DFT results

## (30-31) Cu2Pd3Sr surface (P6/mmm, No. 191)
r2SCAN+rVV10 results
surface energy: 1.6 J/m^2

## rutile TiO2 (P42/mnm), (110) surface
DFT-r2SCAN results
ionization potential (IP): 7.7 eV
experiment: ionisation energy 8.2 eV ((110) face)

## (1 3 0) S2Sc4Si surface (Cmcm, No. 63)
DFT-r2SCAN results
vacuum work function: 3.4 eV

## Al2InN3 (Cmc21, No. 36), element: N
r2SCAN, with a core hole results
average N 1s binding energy (core-hole method): 394.73 eV
span of 1s XPS binding energies over all nitrogen sites: 0.02 eV

## Cu2Mn5NdO12 (Immm, No. 71)
DFT-r2SCAN results
remark: 4f moments left out
maximum local moment m_max: 3.37 Bohr magnetons
magnetisation μ0M: 0.95 T
absolute spin polarisation at the Fermi level: 100 %
FM stabilisation energy against the most favourable competing order: 22 meV per magnetic atom

## RuO2 (ruthenium dioxide) (P42/mnm, No. 136), (1 0 0) slab
DFT-r2SCAN results
vacuum work function: 5.9 eV
experiment: RuO2 (P42/mnm): work function 5 eV

## dolomite-type B2MgO6Sn
G0W0 with spin-orbit coupling results
theoretical energy gap: 7.0 eV

## Ag2HgS4Sn (I-42m, No. 121)
the study of doping limits (r2SCAN, against HSE06's band edges) results
upper limit of the Fermi level under n-type doping, measured down from the CBM: -0.13 eV
EF − EV at the p-type doping limit: 0.32 eV

## AgAlCd2Te4 (I-4, No. 82), elements: metals
r2SCAN+rVV10 results
E_form of the lowest-energy stoichiometric antisite pair: 0.16 eV

## Rb2AuSb (Cmcm)
G0W0 with spin-orbit coupling results
theoretical energy gap: 2.0 eV

## SnTe5 (P-3m1, No. 164)
r2SCAN+rVV10 results
formation enthalpy: 0.0 eV atom⁻¹

## Ba3O6Sb2 (P-1, No. 2)
DFT-r2SCAN results
single-particle level of the hole polaron measured from the VBM: 1.31 eV
self-trapped hole (STH) binding energy: 0.614 eV